First-principles data

We ran r2SCAN meta-GGA on Cu₂BeSiS₄ (I4̄2m) and found that its formation energy per atom is -0.7 eV/atom.
When Cd2InAsS2 (Cmc21) is calculated with r2SCAN+rVV10, the bulk modulus B0 is 60 GPa.
When NaBaMgGaS₄ (I4̄) is calculated with r2SCAN meta-GGA, the formation energy per atom is -1.6 eV/atom.
When HBO₂ (metaboric acid) (P1) is calculated with r2SCANh, the formation energy per atom is -2.0 eV/atom. As measured, HBO2 (III, orthorhombic (α), Pnma) has a formation enthalpy of -188.7 kcal/mol (298 K, solution calorimetry).
When Li₂Cu₅S₅ (P6₃/mmc) is calculated with r2SCAN meta-GGA, the total magnetic moment per atom is 0.0 μ_B/atom.
We ran the Bethe-Salpeter equation (on r2SCAN's bands) on CsIBr₂ (cesium dibromoiodide) (P6₃/mmc) and found that its lowest singlet exciton binding energy from the Bethe–Salpeter equation is 1.250 eV, its exciton singlet–triplet splitting is 463.1 meV, its polarization-maximized oscillator strength of the lowest bright excitonic transition is 35.6 per nm³, its total oscillator strength of the first bright excitonic transition is 11.88 per nm³, its energy of the first non-dark singlet exciton relative to the lowest singlet is 717 meV and its energy of the first bright exciton relative to the lowest singlet exciton is 780 meV.
We ran r2SCAN meta-GGA on the (10-1) surface of Ni3Rh8 (C2/m) and found that its electron work function is 4.6 eV.
We ran r2SCAN+rVV10 on BiTeI (bismuth telluride iodide) (F4̄3m) (temperature: 300) and found that its κL,c(300 K) from DFT (r2SCAN) + phonon BTE is 0.83 W m⁻¹ K⁻¹. Experiment gives BiTeI (P3m1) a thermal conductivity of 1 W/(m K) (polycrystal, 300 K, less the electrons' part, laser flash with Dulong-Petit heat capacity).
When CeSn7O16 (P21/c) is calculated with HSE06 hybrid DFT, the calculated E_gap is 3.1 eV.
We ran r2SCAN meta-GGA on TlInSe₂ (thallium indium diselenide) (R3m) (temperature: 300) and found that its κL,c(300 K) from DFT (r2SCAN) + phonon BTE is 0.70 W m⁻¹ K⁻¹.
When Sn₄Sb (I4₁/a) is calculated with r2SCAN meta-GGA, the density is 5.29 g cm⁻³, the energy relative to competing phases is 122 meV per atom, the atomization energy per atom is 3.00 eV/atom and the electronic density of states at the Fermi level N(EF) is 0.50 per eV per atom.
We ran strained cells' levels (r2SCAN, without spin-orbit coupling) on Cu₂ZnIn₂S₅ (Cm) and found that its DP constant for holes is 1.4 eV.
We ran DFT (PBEsol) on NiBe₂Al₄ (Cmcm) and found that its formation energy per atom is -0.1 eV/atom.
We ran the bands' velocities (r2SCAN, with PBEsol's spin-orbit correction) on 1T-titanium ditelluride (P3̄m1) and found that its plasma energy ħω_p calculated with r2SCAN, including any SOC shift is 2.25 eV.
We ran r2SCAN meta-GGA on LiBe₂NbO₄ (P6₃/mmc) and found that its elastic shear modulus is 130 GPa and its elastic modulus is 315 GPa.
We ran r2SCAN meta-GGA on ZnSnO2 (P21/c) and found that its calculated Kane energy at the minimum direct band gap is 3.17 eV.
We ran r2SCAN+U on PtTi3O8 (P-421m) and found that its V/N is 12 Å³ per atom.
When the (110) surface of chalcopyrite magnesium silicon phosphide is calculated with r2SCAN meta-GGA, the IP is 5.7 eV.
When CrVO4-type indium vanadate is calculated with r2SCAN+rVV10, the elastic shear modulus is 45 GPa and the elastic modulus is 116 GPa.
When alpha-manganese(II) sulfide (Fm3̄m) is calculated with HSE06 hybrid DFT, the calculated min. direct gap is 3.42 eV.
When the (101̄0) surface of TaW₃C₄ (P6̄m2) is calculated with r2SCAN meta-GGA, the specific surface energy is 3.5 J/m2.
When Sr₃SnI₂ (C2/m) (temperature: 900, bands: hse06, carriers: electrons, doping: 19) is calculated with strained cells' stresses (r2SCAN+rVV10), the P-wave modulus (AMSET input) is 38 GPa.
When Hf₅Ta₇C₈ (R3m) is calculated with r2SCAN meta-GGA, the V/N is 13 Å³ per atom.
When HfZr2N4 (R-3m) is calculated with r2SCAN meta-GGA, the density is 8.09 g cm⁻³, the energy relative to competing phases is 67 meV per atom and the atomization energy per atom is 7.03 eV/atom.
When the (111) surface of P₄O₆Se (P2₁/c) is calculated with r2SCAN+rVV10, the specific surface energy is 0.2 J/m2.
When LaInBiSb (C2/m) is calculated with r2SCAN+rVV10, the bulk modulus B0 is 55 GPa.
We ran r2SCAN meta-GGA on Co₂Mn₇N₉ (C2/m) and found that its maximum local magnetic moment is 3.23 μ_B, its saturation magnetization is 0.00 T, its absolute spin polarisation at the Fermi level is 0.00 % and its E(lowest non-FM order) − E(FM) is -90 meV per magnetic atom.
We ran HSE06 hybrid DFT on cooperite (platinum monosulfide) (temperature: 300) and found that its lattice thermal conductivity along the most conductive direction at 300 K from the Boltzmann transport equation with HSE06 is 97.29 W m⁻¹ K⁻¹, its average isotopically pure lattice thermal conductivity at 300 K (BTE, HSE06) is 100.90 W m⁻¹ K⁻¹, its relative contribution of four-phonon processes to the scattering of heat-carrying modes at 300 K, from the Boltzmann transport equation with HSE06 is 8.6 %, its phonon MFP at 50% of cumulative κL at 300 K from the HSE06 Boltzmann transport equation is 228.6 nm, its phonon thermal conductivity along a at 300 K from the BTE with HSE06 force constants is 97.29 W m⁻¹ K⁻¹ and its phononic thermal conductivity κph parallel to the crystallographic b axis at 300 K from the BTE at the HSE06 level is 97.29 W m⁻¹ K⁻¹.
We ran r2SCAN meta-GGA on NaW₃O₈ (Amm2) and found that its difference in %R between polarizations (λ = 633 nm) is 19 points, its average interband ε2 from 800 to 2500 nm is 7.1, its mean absorption cross section per unit volume of a small sphere in water at wavelengths from 700 to 1350 nm is 5.5 μm² per μm³ and its mean absorption cross section per unit volume of a small sphere in water at wavelengths from 400 to 700 nm is 50.9 μm² per μm³.
When CsPbO₂ (C2) is calculated with r2SCAN meta-GGA, the total magnetic moment per atom is 0.0 μ_B/atom.
We ran r2SCAN+rVV10 on the (100) surface of Li₂CaB₃ (Cmcm) and found that its electron work function is 3.1 eV.
We ran r2SCAN meta-GGA on KUS₃ (Pnma) and found that its bulk modulus B0 is 46 GPa.